DFT results

With r2SCAN, we obtain for hexagonal tungsten bronze FeF3 a bulk modulus B0 of 28 GPa. In experiments on FeF3 (R-3c), the bulk modulus is 14 GPa (time-of-flight neutron powder diffraction to 8.28 GPa).
Calculations on tetragonal NbFe4Al7 (P4/mmm, tetragonal) with r2SCAN yield a bulk modulus B0 of 136 GPa.
Calculations on cubic FeCoP (F-43m, cubic) with r2SCAN yield a bulk modulus B0 of 178 GPa.
Calculations on tetragonal CaMg5Ni2O8 (I4/mmm, tetragonal) with r2SCAN yield a bulk modulus B0 of 168 GPa.
With r2SCAN+U, we obtain for hexagonal Cu3FeGa2Rh2O9 (P-6m2, hexagonal) a bulk modulus B0 of 184 GPa.
With r2SCAN+U, we obtain for rhombohedral Co3B7O13I (R3c, rhombohedral) a bulk modulus B0 of 155 GPa.
Calculations on orthorhombic WCoNi2 (Pmmn, orthorhombic) with r2SCAN yield a bulk modulus B0 of 255 GPa.
With r2SCAN+rVV10, we obtain for monoclinic PbMgCd4O2(OH)6F4 (Pm, monoclinic) a bulk modulus B0 of 99 GPa.
With r2SCAN, we obtain for monoclinic Zr4IrSi4 (C2/m, monoclinic) a bulk modulus B0 of 168 GPa.
With r2SCAN, we obtain for hexagonal ErMn3B2 (P6/mmm, hexagonal) a bulk modulus B0 of 139 GPa.
With r2SCAN, we obtain for Be4AlO4N (P3m1) a bulk modulus B0 of 228 GPa.
Calculations on MgZr2NbO3N3 (R3) with r2SCAN yield a bulk modulus B0 of 185 GPa.
Calculations on tetragonal FeCoPt2 (P4/mmm, tetragonal) with r2SCAN yield a bulk modulus B0 of 224 GPa.
Calculations on orthorhombic KAuO2 (Cmcm, orthorhombic) with r2SCAN yield a bulk modulus B0 of 36 GPa.
With r2SCAN+rVV10, we obtain for monoclinic P2O5 (C2/m, monoclinic) a bulk modulus B0 of 38 GPa. As measured, P2O5 (amorphous) has a bulk modulus of 24.8 GPa (293 K).
Calculations on Ti2MnIr (Fm-3m) with r2SCAN yield a bulk modulus B0 of 226 GPa.
With PBEsol, we obtain for cubic Fe3ZnAl4 (Im-3m, cubic) a bulk modulus B0 of 170 GPa.
Calculations on tetragonal U4Co3Ni (P-4m2, tetragonal) with r2SCAN yield a bulk modulus B0 of 180 GPa.
With r2SCAN, we obtain for trigonal Hf3ZrCrFeAl6 (P3m1, trigonal) a bulk modulus B0 of 124 GPa.
Calculations on tetragonal Hf3V8Mn (P-4m2, tetragonal) with PBEsol yield a bulk modulus B0 of 154 GPa.
Calculations on trigonal MgIBr (P3m1, trigonal) with r2SCAN+rVV10 yield a bulk modulus B0 of 20 GPa.
With r2SCAN+U, we obtain for LiZn2CoMn2O8 (P43212) a bulk modulus B0 of 173 GPa.
Calculations on LaCu2Si2 (I4/mmm) with r2SCAN yield a bulk modulus B0 of 113 GPa.
Calculations on orthorhombic Nb5VS8 (Pbam, orthorhombic) with r2SCAN yield a bulk modulus B0 of 109 GPa.